First-principles data

PBEsol run on tetragonal Cu15MnLa16Sb32 (I-42m) finished: compression modulus = 74 GPa
r2SCAN+rVV10 run on monoclinic As4Te5Se (Cm) finished: formation energy per atom = 0.00 eV atom⁻¹
r²SCAN run on tetragonal Pd6Sc5Y (P4/mmm) finished: modulus of rigidity = 39 GPa, Young's modulus E = 105 GPa
r2SCAN+rVV10 run on CdIn2S4 (I-4) finished: V/N = 25.5 Å³ per atom; vs measured: CdIn2S4 (Fd-3m): volume 22.48 Å³/atom (diffraction)
r²SCAN run on tetragonal GaMg2AgTe4 (I-42m) (remark: no self-trapped carrier was found) finished: hole self-trapping energy = 0.00 eV
r²SCAN run on monoclinic Bi2Se3O10 (C2/c) finished: formation energy per atom = -1.01 eV atom⁻¹
HSE06 run on ScCrO3 (R3c) finished: theoretical bandgap = 4.62 eV
r²SCAN run on triclinic Ti4GeSi7(23-1) (P-1) finished: electron work function = 4.48 eV
r²SCAN run on trigonal Hf2CaN3 (P-3m1) finished: V/N = 12.5 Å³ per atom
r2SCAN+rVV10 run on orthorhombic SnNi2Gd2 (Immm) finished: maximum local magnetic moment = 7.19 μB, magnetization = 1.70 T, absolute spin polarisation at the Fermi level = 37 %, energetic preference for ferromagnetism over the lowest-lying alternative ordering = 10 meV per magnetic atom
r²SCAN run on tetragonal Fe2BaSi2 (I4/mmm) finished: modulus of rigidity = 42 GPa, Young's modulus E = 99 GPa
PBEsol run on orthorhombic Ti2CaO4 (Cmcm) finished: formation energy per atom = -3.07 eV atom⁻¹
r2SCANh run on triclinic ZnMg7Ge8As12P4 (P1) finished: magnetic moment = 0.00 μB per atom
G0W0 with spin-orbit coupling run on orthorhombic AlZnAsSe (Pmm2) finished: theoretical bandgap = 2.21 eV
r2SCAN+rVV10 run on tetragonal Be4CdTe5 (I-4) finished: V/N = 24.6 Å³ per atom
r²SCAN run on tetragonal Al8Fe4Np (I4/mmm) finished: D_calc = 5.88 g/cm³, formation energy ΔEcp relative to the most competing phases = -37 meV/atom, cohesive energy Ec = 4.31 eV atom⁻¹, total density of states (TDOS) at EF = 0.45 per eV per atom
HSE06 run on PbFCl-type BaIF finished: theoretical minimum direct band gap = 5.06 eV
r2SCAN+rVV10 run on monoclinic Ga2GeI8 (C2/m) finished: V/N = 40.1 Å³ per atom
r²SCAN run on orthorhombic PbNi2Zr2(010) (Cmmm) finished: r2SCAN-calculated adsorption energy E_ads for OH = -1.85 eV, Ead of Cl using r²SCAN = -2.36 eV, E_ads(Cl) − E_ads(OH) (r²SCAN) = -0.51 eV
r²SCAN run on rhombohedral BiLa3S6 (R-3) finished: V/N = 29.7 Å³ per atom
PBEsol run on Co6AlGe (P4/mmm) finished: maximum local magnetic moment = 1.63 μB, magnetization = 1.03 T, absolute spin polarisation at the Fermi level = 64 %, energetic preference for ferromagnetism over the lowest-lying alternative ordering = 123 meV per magnetic atom
r²SCAN run on cristobalite-type BAsO4 (I-4) finished: compression modulus = 58 GPa; vs measured: bulk modulus 49 GPa (powder, high-pressure X-ray diffraction)
r2SCAN+rVV10 run on CsV5Se8 (C2/m) finished: maximum local magnetic moment = 1.92 μB, magnetization = 0.38 T, absolute spin polarisation at the Fermi level = 100 %, energetic preference for ferromagnetism over the lowest-lying alternative ordering = 13 meV per magnetic atom
r²SCAN run on orthorhombic Al5Ag5Y2 (Pmmm) finished: D_calc = 6.27 g/cm³, formation energy ΔEcp relative to the most competing phases = -1 meV/atom, cohesive energy Ec = 3.73 eV atom⁻¹, total density of states (TDOS) at EF = 0.28 per eV per atom
r²SCAN run on C14 HfAl2 (P63/mmc), (0001) surface (remark: on the Hf side of (0001), next to Hf) finished: energy barrier for H2O dissociation from the molecularly adsorbed state (r²SCAN) = 0.42 eV, dissociative chemisorption energy of H2O with fragments on neighbouring sites at the r²SCAN level = -2.50 eV, r²SCAN transition state energy for dissociative chemisorption of H2O = -0.679 eV
r²SCAN run on ω-Zr, spin polarization neglected finished: D_calc = 6.55 g/cm³, cohesive energy Ec = 5.69 eV atom⁻¹, total density of states (TDOS) at EF = 0.866 per eV per atom; vs measured: Zr (hexagonal, P63/mmc): cohesive energy 6.25 eV per atom; Zr (ω, P6/mmm): density 6.59 g/cm³
r2SCAN+rVV10 run on LiRhIn4 (I4/mcm) finished: V/N = 20.4 Å³ per atom
r²SCAN run on monoclinic AlBa2Ge2(10-1) (C2/m) finished: specific surface energy = 0.47 J/m^2
r²SCAN run on Mg5Ag3 (I4/mcm), (211) surface finished: electron work function = 3.61 eV
r²SCAN run on tetragonal In3Ti4 (I4/mmm) finished: V/N = 19.1 Å³ per atom
r²SCAN run on orthorhombic Zn2Ni5Sb (Cmmm) finished: V/N = 12.3 Å³ per atom
r²SCAN run on orthorhombic Bi2Sr2Se5(100) (Pnma) finished: adsorption energy of the undissociated H2 molecule with the r²SCAN meta-GGA = -0.08 eV